## orthorhombic Ba2ZnS3 in Pnma, (001) biaxial strain, ε = -1%
DFT (PBE) results
mean atomic volume: 27.2 Å³ per atom
experiment: unstrained Ba2ZnS3 (Pnma): volume 26.74 Å³/atom (diffraction)

## Heusler LiAg2Sn
PET-MAD-S 1.6 (machine-learned potential) results
lowest zone-centre optic mode frequency (negative when imaginary): 85.26 cm^-1

## cubic MoIrSi in F-43m
PET-OMat-S (machine-learned potential) results
mean atomic volume: 16.7 Å³ per atom

## monoclinic cuprous aluminate in C2/m, fixed CuCrO2 cell
LAK results
calculated band gap Eg: 2.03 eV

## monoclinic Cd5HgS3Se3 in Cm, (001) biaxial strain, ε = +1%
DFT (PBEsol) results
maximum first-shell bond length around selenium: 2.651 Å
out-of-plane strain normal to (001): -1.266 %

## LiInO2 in P4/mmm
rev-vdW-DF2 results
lowest zone-centre optic mode frequency (negative when imaginary): -401.0 cm^-1

## trigonal ZrNbS3Te in P3m1, fixed ZrReS3Te cell
PBE+D3(BJ) results
DOS within ~0.2 eV of EF: 0.813 states/eV per atom

## In3AlAs4 in Amm2
PET-OMAD-S (machine-learned potential) results
mean atomic volume: 26.8 Å³ per atom